* TiW3CN3 (P3m1): PET-OMat-S (machine-learned potential) single-crystal elastic constant C44 125.2 GPa, ν (Hill average) 0.276, polycrystalline longitudinal sound velocity 6.465 km/s, polycrystalline transverse sound velocity 3.595 km/s, Debye temperature derived from elastic moduli 547.0 K
* BaSrHfTiO6 (F-43m): DFT (PBE) electron band mass 0.67 m₀
* InNbCS (R3m): PET-OMat-S (machine-learned potential) (remark: without LO-TO splitting) ω_max(Γ) 447 cm⁻¹
* Pb2CuTeO6 (I4/m), +2% biaxial strain in the (001) plane, other dimensions held: r²SCAN+rVV10 direction-averaged hole mass mh (harmonic mean) 1.402 m₀, maximum local spin moment 0.686 μ_B, elastic strain energy 10.95 meV per atom, mean in-plane stress σ∥ (positive = tensile) 6.492 GPa
* NiGaZn2 (P4/mmm), +1% biaxial strain in the (001) plane: PET-OMAD-S (machine-learned potential) elastic strain energy 1.019 meV per atom, mean in-plane stress σ∥ (positive = tensile) 1.164 GPa
* CaZnO2 (P3m1): r²SCAN+rVV10 lowest zone-centre optic mode frequency (negative when imaginary) 106.3 cm⁻¹
* TaN (tantalum mononitride) (P6_3mc): DFT (PBEsol) Debye temperature derived from elastic moduli 339.7 K
* δ′-niobium mononitride, under uniaxial strain of +1% in the [0001] direction: DFT (PBE) lowest zone-centre optic mode frequency (negative when imaginary) 166.6 cm⁻¹
* Ba8As4OH2 (I4/mmm), under uniaxial strain of +0.5% in the [001] direction: DFT (PBEsol) a 5.006 Å, c lattice constant 35.68 Å, density 5.260 g/cm3, average nearest-neighbor distance 2.807 Å, minimum distance from Ba to its nearest neighbors 2.503 Å, longest Ba bond length in the first coordination shell 3.972 Å
* MoCo2B3 (Pmc2_1): DFT (PBE) maximum local spin moment 0.620 μ_B
* CdSiCS (P3m1): r2SCAN meta-GGA direction-averaged hole mass mh (harmonic mean) 0.479 m₀
* RhCo (P-6m2), +1% biaxial strain in the (0001) plane: PET-OMat-S (machine-learned potential) lowest zone-centre optic mode frequency (negative when imaginary) 160.6 cm⁻¹
* PbBi (P4/mmm): PBE+D3 density of states within about 0.2 eV of the Fermi energy 0.504 states/eV per atom, ⟨vF⟩ 11.90 10⁵ m/s
* beta-quartz silicon dioxide, under uniaxial strain of +1.5% in the [1-100] direction: r2SCAN meta-GGA V/N 14 A^3/atom [measured: unstrained SiO2 (P6222): volume 13.23 Å³/atom (diffraction)]
* YSc2Al3N6 (Amm2): r2SCAN meta-GGA direction-averaged hole mass mh (harmonic mean) 0.482 m₀
* AlVO4 (aluminium vanadate) (Cmmm): r2SCAN meta-GGA direction-averaged hole mass mh (harmonic mean) 1.708 m₀
* GeSi7C8 (P3m1): DFT (PBE) direction-averaged hole mass mh (harmonic mean) 0.616 m₀
* MnP-type iron monophosphide: r2SCAN meta-GGA V/N 11 A^3/atom [measured: volume 11.80 Å³/atom (diffraction)]
* L12 FeNi3, under uniaxial strain of +1.5% in the [111] direction: r2SCAN meta-GGA magnetization M 1.3 μB per atom [measured: unstrained FeNi3 (Cu3Au type, Pm-3m): saturation moment per atom 1.2 μB (ordered, approximate)]
* Li3In2CoO6 (C2/m): r2SCAN meta-GGA (remark: doubtful) electron band mass 2.06 m₀
* Mn2SnMoO7 (Cm), (001)-plane biaxial strain: -1%: DFT-LDA maximum local spin moment 4.181 μ_B, elastic strain energy 1.704 meV per atom, mean in-plane stress σ∥ (positive = tensile) -1.712 GPa
* W2NbMoGe2Si6 (Pm), (001)-plane biaxial strain: +1%: r²SCAN+rVV10 calculated bandgap 0.0 eV
* AlPN2 (P3m1): rev-vdW-DF2 density 2.849 g/cm3, average nearest-neighbor distance 1.826 Å, a 3.060 Å, c lattice constant 18.54 Å, P-site bond distance averaged over the first neighbor shell 1.935 Å
* NaLiO2 (P3m1): DFT (PBEsol) electron band mass 0.75 m₀
* FePtPdNi (R3m), (10-10)-plane biaxial strain: -2%: DFT (PBEsol) V/N 13 A^3/atom
* Au2MgSiS4 (I-42m), at p = 4 GPa: DFT (PBEsol) direction-averaged hole mass mh (harmonic mean) 0.323 m₀
* La2VAlO6 (P4/mmm): DFT (PBEsol) ΔHf -3.2 eV atom⁻¹
* In2PSb (P3m1), under uniaxial strain of +1% in the [0001] direction: DFT (PBE) lowest zone-centre optic mode frequency (negative when imaginary) 38.51 cm⁻¹
* NaCl-type tin monoselenide: rVV10 energy per atom referenced to the Cmcm structure -16.85 meV per atom
* CdMg4O5 (I-4m2): r2SCAN meta-GGA a 3.286 Å, c lattice constant 23.43 Å, density 3.801 g/cm3, average nearest-neighbor distance 1.997 Å, minimum distance from Mg to its nearest neighbors 1.969 Å, longest Mg bond length in the first coordination shell 1.982 Å
* Rb2SCl3I3 (R3m): DFT (PBEsol) direction-averaged hole mass mh (harmonic mean) 0.816 m₀
* wurtzite zinc(II) selenide, (0001)-plane biaxial strain: +0.75%: DFT (PBEsol) direction-averaged hole mass mh (harmonic mean) 0.238 m₀, elastic strain energy 0.876 meV per atom, mean in-plane stress σ∥ (positive = tensile) 0.970 GPa [measured: unstrained ZnSe (zincblende, F-43m): hole mass 0.6 m_e]